Compound, Space group, System, lab value, Method, Volume [Å³ per atom]
TlPbF3, P4/nmm, -, -, r2SCAN+rVV10, 18.9
Na₂TiCl₆, R3̄, -, -, r2SCAN+rVV10, 23.7
Na₂BeB₂O₅, C2/c, -, "volume 10.51 Å³/atom (293 K, diffraction)", DFT (PBEsol), 10.4
LuMg₃, R3m, -, -, DFT (r2SCAN), 24.3
V₅Fe₂B₁₂, Immm, -, -, DFT (PBE), 7.9
NdZrAs, P4/nmm, -, -, DFT (r2SCAN), 24.0
RbCdSb, P4/nmm, -, -, HSEsol, 33.1
LiCo₃CrS₅, R3̄m, -, -, DFT (r2SCAN), 17.1
LiGaF4, P3, -, -, DFT (r2SCAN), 10.3
NaY(CO3)2, P-42m, -, -, DFT (r2SCAN), 16.3
NaCuTiF₇, Imma, -, -, DFT (r2SCAN), 14.4
ScTaO₄, P1̄, no spin, -, DFT (r2SCAN), 10.9
ScMnCo₂, Fm3̄m, -, -, DFT (PBE), 13.3
CaPd₂Sb, Fm3̄m, -, -, DFT (PBE), 19.6
CoWN₂, R3m, -, -, DFT (r2SCAN), 9.7
Ti₂Cd₇B₂, P6̄m2, -, -, DFT (r2SCAN), 17.5
LiHCl₂, Pnnm, -, -, optB86b-vdW, 16.3
YBiAl₂O₆, Pmc2₁, -, -, DFT (r2SCAN), 10.5
P₂S₆Br₂, Aea2, -, -, r2SCAN+D4, 32.4
Zr₂MnOs, Fm3̄m, -, -, DFT (r2SCAN), 18.0
Mg₂ZnAs₂, P3m1, -, -, DFT (r2SCAN), 20.0
BeBO2F, P-6m2, -, -, DFT (r2SCAN), 9.2
Cs₂KTlBr₆, Fm3̄m, -, -, r2SCAN+rVV10, 38.5
Mn₉O₈Br₂, P4̄m2, -, -, r2SCAN+U, 15.5